Simulation summary

monoclinic NiMnP2O7 (C2) by r2SCAN+U -> incompressibility 137 GPa
Mn3In2Cl8 (R-3m) by r2SCAN+U+rVV10 -> incompressibility 19 GPa
monoclinic LaCO (C2/m) by r2SCAN meta-GGA -> incompressibility 92 GPa
cubic Pd6Hg2B (Fm-3m) by r2SCAN meta-GGA -> incompressibility 155 GPa
Bi2Se3 (R-3m) by DFT-LDA -> incompressibility 44 GPa; vs lab value: bulk modulus = 53 GPa (rhombohedral tetradymite, 300 K, high-pressure powder XRD)
monoclinic calcium metasilicate (CaSiO3) (P2_1/c) by r2SCAN+rVV10 -> incompressibility 104 GPa; vs lab value: CaSiO3 (perovskite, Pm-3m): bulk modulus = 236 GPa (X-ray diffraction compression)
sudovikovite (platinum diselenide) by r2SCAN+rVV10 -> incompressibility 45 GPa
Ag2CdSiS4 (Pc) by r2SCAN+rVV10 -> incompressibility 63 GPa
orthorhombic CaTi63 (Fmm2) by DFT (PBEsol) -> incompressibility 115 GPa
hexagonal ScPdSn (P-62c) by r2SCAN+rVV10 -> incompressibility 118 GPa
cubic NaAg3TiTe4 (P-43m) by r2SCAN+rVV10 -> incompressibility 32 GPa
hexagonal ScNi2Ga (P6_3/mmc) by r2SCAN meta-GGA -> incompressibility 131 GPa
rhombohedral Gd16Bi15SbO48 (R3) by r2SCAN meta-GGA -> incompressibility 71 GPa
orthorhombic Y4Te3 (Cmmm) by r2SCAN meta-GGA -> incompressibility 59 GPa
Sc4BS3 (Cmmm) by r2SCAN meta-GGA -> incompressibility 104 GPa
tetragonal In3AlP4 (P-4m2) by r2SCAN meta-GGA -> incompressibility 74 GPa
monoclinic Ca8NbMo15O32 (C2/m) by r2SCAN+U -> incompressibility 147 GPa
Pb2SnO4 (P42/mbc) by r2SCAN meta-GGA -> incompressibility 58 GPa; vs lab value: Pb2SnO4 (orthorhombic ambient phase, Pbam): bulk modulus = 36 GPa (high-pressure powder X-ray diffraction)
orthorhombic CuGeAsS (Pca2_1) by r2SCAN meta-GGA -> incompressibility 75 GPa
orthorhombic RbAs (P2_12_12_1) by r2SCAN meta-GGA -> incompressibility 16 GPa
orthorhombic LiCe3S6 (Cmc2_1) by r2SCAN+rVV10 -> incompressibility 66 GPa
RbTiSe2 (R-3m) by r2SCAN+rVV10 -> incompressibility 49 GPa
tetragonal K3Mg2F7 (I4/mmm) by r2SCAN+rVV10 -> incompressibility 65 GPa
monoclinic Cu8Al3 (C2/m) by r2SCAN+rVV10 -> incompressibility 155 GPa
KAlSe2 (I4/mcm) by r2SCAN meta-GGA -> incompressibility 28 GPa
trigonal Sr6Ru3O14 (P3) by r2SCAN meta-GGA -> incompressibility 55 GPa
orthorhombic Mn6CoRu (Cmmm) by r2SCAN meta-GGA -> incompressibility 118 GPa
Ba5Ga4Se10 (Cmme) by r2SCAN meta-GGA -> incompressibility 37 GPa
rhombohedral cesium cadmium nitrite (CsCd(NO2)3) (R3) by r2SCAN+rVV10 -> incompressibility 39 GPa
tetragonal Si2BP (I-42d) by r2SCAN+rVV10 -> incompressibility 127 GPa
orthorhombic MnIr5 (Cmmm) by r2SCAN meta-GGA -> incompressibility 307 GPa
tetragonal Y3Si2 (P4/mbm) by r2SCAN meta-GGA -> incompressibility 79 GPa